Simulation summary

When CCu₂Ni₆ (space group Fm3̄m) is calculated with PET-OMat-S (machine-learned potential), the polycrystalline longitudinal sound velocity is 5.837 km/s, the transverse wave speed c_T in a polycrystalline solid is 2.896 km/s and the θ_D from the mean sound velocity is 441.8 K.

When AlO₆ScY₂ (space group C2/m) is calculated with HSE06, the ΔE_f is -3.54 eV/atom.

We ran HSE06 on CGeSn₂ (space group P4̄m2) and found that its calculated energy gap is 0.00 eV.

When silicon(IV) oxide (space group P2₁/c) ((100) biaxial strain, ε = -0.75%) is calculated with PBEsol, the static relative permittivity is 4.1. Experiment gives unstrained SiO2 (amorphous, fused silica) a static permittivity of 3.78.

We ran PET-MAD-S 1.6 (machine-learned potential) on ordered Rb₀.₅K₀.₅ClF (space group Cmcm) and found that its cell volume per atom is 23.4 A^3/atom.

When MoTiZr (space group I4mm) is calculated with PBEsol, the lowest q = 0 optical phonon frequency ν_opt (minus sign if imaginary) is 117.3 1/cm.

We ran PBEsol on AgGaMg₂O₄ (space group I4̄2m) and found that its calculated energy gap is 0.79 eV.

We ran HSE06+D3 on bismuth selenide bromide (space group P2₁/m) and found that its shortest Br nearest-neighbour distance is 3.060 Å and its distance from Br to its farthest first-shell neighbor is 3.100 Å.

When zinc blende boron monophosphide (space group F4̄3m) (ε = -2.4% along [001], all other strain components zero) is calculated with optB88-vdW (remark: without LO-TO splitting), the highest Γ-point phonon frequency is 825 1/cm. Measurements on unstrained BP (zinc blende, F-43m) find a highest zone-centre phonon of 794 cm⁻¹ (300 K, Raman scattering).

When Ca₃Se₂Te (space group P3̄m1) is calculated with N12, the cell volume per atom is 27.2 A^3/atom.

When Al₄NbW₃ (space group Pm) (fixed Ti₃NbAl₄ cell) is calculated with MACE-MPA-0 (machine-learned potential) (remark: without LO-TO splitting), the highest Γ-point phonon frequency is 276 1/cm.

We ran PBEsol on chalcopyrite CGSe (+0.8% [100] uniaxial strain) and found that its strain energy is 0.230 meV atom⁻¹ and its uniaxial stress σ (positive in tension) is 0.432 GPa.

When As₃B₂In (space group I4̄m2) is calculated with HSE06, the calculated energy gap is 0.70 eV.

We ran r2SCAN on KNaBa2Br6 (space group R3) (+0.75% biaxial strain in the (0001) plane) and found that its strain perpendicular to the (0001) plane is -1.041 %.

When F₅Fr₂Rh (space group P4/mmm) (-3% biaxial strain parallel to (001), zero out-of-plane strain) is calculated with r²SCAN-L, the largest local magnetic moment (spin contribution) is 0.000 μB.

When FePtNi2N (space group P4/mmm) is calculated with PBEsol+DMFT (remark: not the ground state), the largest long-lived d-shell local moment in the paramagnetic state is 2.384 μB and the largest instantaneous d-shell moment m_inst is 2.673 μB.

We ran TASK on Nb2Pt (space group I4/mcm) (at 12 GPa) and found that its calculated energy gap is 0.00 eV. In the lab, Nb2Pt (P42/mnm) at ambient pressure shows a band gap of 0 eV (a metal, no gap).

We ran PBEsol on N₆TiZn₃Zr₂ (space group P31m) and found that its orientationally averaged effective hole mass (harmonic average) is 0.470 m₀, its isotropic shear modulus μ (Hill approximation) is 80.36 GPa, its E_Hill is 211.5 GPa, its maximum phonon frequency at Γ (simulation cell) is 681.8 1/cm, its ZnZrN₂–ZnTiN₂ mixing energy (P3m1 endmembers as reference) is 8.978 meV atom⁻¹ and its Hill-averaged Poisson ratio is 0.316.

When CGe₄Sn₃ (space group P3m1) (-1% [0001] uniaxial strain) is calculated with PBEsol+D3(BJ), the electronic DOS in a window of about ±0.2 eV centered on the Fermi energy is 0.112 states/eV per atom.

When Al₂PtV (space group P4/mmm) is calculated with HISS, the lowest q = 0 optical phonon frequency ν_opt (minus sign if imaginary) is 154.4 1/cm.

When ordered CaAuAs₀.₂₅P₀.₇₅ (space group Imm2) is calculated with HSE06, the ΔE_f is -0.94 eV/atom.

When MoO₁₂Y₆ (space group R3̄) (+3% [112̄0] uniaxial strain) is calculated with HSEsol, the calculated energy gap is 3.61 eV.

We ran HSE06 on Br₆MoNa₂ (space group R3̄) (-4.5% [112̄0] uniaxial strain) (remark: doubtful) and found that its calculated energy gap is 1.12 eV.

We ran r2SCAN on Tl2ZrCl4IBr (space group Cm) (+3% biaxial strain in the (001) plane) and found that its distance from Cl to its farthest first-shell neighbor is 2.469 Å and its strain perpendicular to the (001) plane is -2.781 %.

We ran LDA on B₂NiTi₂ (space group P4/mbm) (fixed Ti₂RuB₂ cell) and found that its electronic DOS in a window of about ±0.2 eV centered on the Fermi energy is 0.899 states/eV per atom.

We ran r²SCAN+rVV10 on RuTaTi₂ (space group P4/mmm) and found that its ΔE_f is -0.40 eV/atom.

When BaO₃Sb (space group R3̄) ((112̄0) biaxial strain, ε = -0.75%) is calculated with HISS+SOC, the cell volume per atom is 14.8 A^3/atom.

We ran GW (G0W0 from r²SCAN) on h-boron nitride (-1.5% [11̄00] uniaxial strain) and found that its calculated direct band gap is 6.604 eV. As measured, BN (hexagonal layered, P63/mmc) has a smallest direct gap of 6.36 eV (film, 300 K, photocurrent excitation spectroscopy).

When NaO₂Tb (space group I4₁/amd) ((001) biaxial strain, ε = -1%) is calculated with PBEsol, the lowest q = 0 optical phonon frequency ν_opt (minus sign if imaginary) is 68.51 1/cm.

We ran WC on Na2ScCl5 (space group P4/mmm) and found that its lowest q = 0 optical phonon frequency ν_opt (minus sign if imaginary) is -84.85 1/cm.

We ran PBEsol on MoNiGe2 (space group P4mm) and found that its electronic DOS in a window of about ±0.2 eV centered on the Fermi energy is 0.649 states/eV per atom, its average electron speed at the Fermi level is 3.621 10⁵ m/s, its single-crystal elastic constant C11 is 218.3 GPa, its single-crystal elastic constant C12 is 87.74 GPa, its single-crystal elastic constant C13 is 63.61 GPa and its single-crystal elastic constant C33 is 145.8 GPa.

When CGe₅ (space group I4̄m2) is calculated with optB88-vdW, the electronic DOS in a window of about ±0.2 eV centered on the Fermi energy is 0.136 states/eV per atom.